First-principles data

crystal  symmetry  lab value  functional  remark  atomic volume [Å3/atom]
Y2ZnO4  No. 227  -  GGA-PBEsol  -  14
CdBa2F6  No. 71  -  MS0  -  17
TaRuIrAl  Pmmm  -  SCAN+rVV10  -  14
IrTi  No. 63  IrTi (P4/mmm): volume 14.74 Å³/atom (diffraction)  PET-OMat-S (machine-learned potential)  -  15
AgAuSe2  C2/m  -  vdW-DF  doubtful: it relaxed to a cell whose proportions differ from the given one's by over 8%  27
Hg2STe  P-4m2  -  CHGNet 0.3.0 (machine-learned potential)  -  32
D03-ordered triiron aluminide  -  -  DFT-LDA  -  11
hexagonal barium chloride  -  BaCl2 (Fm-3m): volume 32.95 Å³/atom (diffraction)  r2SCAN+D3(BJ)-ATM  -  29